CdI2-type MgI2 by MS2 → formation energy per atom -1.12 eV/atom [experiment: formation enthalpy = -86.8 kcal/mol (298 K)]
CsSmCdSe3 (Cmcm) by r2SCAN+D4 → lattice parameter a 4.319 Å, lattice parameter b 15.956 Å, unit-cell parameter c 11.267 Å [experiment: a = 4.3, b = 15.779, c = 11.201 Å (153 K, diffraction, on the paper's own axes)]
C15 NbCo2 by vdW-DF3-opt2 → formation energy per atom -0.18 eV/atom [experiment: formation enthalpy = -13.7 kcal/mol (298 K)]
B2 TiFe by r2SCAN+D4 → longitudinal acoustic velocity (v_L) 7.33 km s⁻¹, shear sound velocity 4.16 km s⁻¹, Debye temperature 588 K [experiment: Debye temperature = 529 K (CsCl type, Mossbauer lattice temperature from 78-295 K slope, bare Fe atom mass assumed, 57Fe Mossbauer recoil-free fraction)]